Computed values

## Suzuki phase Li6MgF8, ε_biax = -1% in the (110) plane
PBEsol+D3 results
remark: doubtful
direction-averaged hole mass m_h (harmonic mean): 2.774 mₑ

## MnAuP (space group P-62m, hexagonal), in the MnNiP lattice
DFT (PBE) results
electronic DOS in a window of about ±0.2 eV centered on the Fermi energy: 0.493 states/eV per atom
spin polarisation near the Fermi level: -60.30 %
highest spin moment of any atom: 1.366 μB

## TiSi2C2Sn (space group Imm2)
DFT (PBEsol) results
heat of formation: 0.2 eV atom⁻¹

## ZnSiN2 (space group P3m1, trigonal), under 5 GPa pressure
DFT (r2SCAN) results
calculated band gap: 1.3 eV

## Ga3Sn (space group Cm, monoclinic)
BLYP results
heat of formation: 0.1 eV atom⁻¹

## Ti3TaNi2Al6 (space group P2/m)
DFT (PBEsol) results
volume per atom: 15 A^3/atom

## CdZnSSe (space group P3m1), -2.4% uniaxial strain along [0001]
GW (G0W0 from PBE) results
calculated direct gap E_g,dir: 1.671 eV
experimental value: Cd0.5Zn0.5S0.5Se0.5 (wurtzite, P63mc): band gap = 2.45 eV (film, 300 K, optical transmission)

## CoPtNi6Si8 (space group Pm, monoclinic), under 2.5 GPa pressure
optB86b-vdW results
calculated band gap: 0.0 eV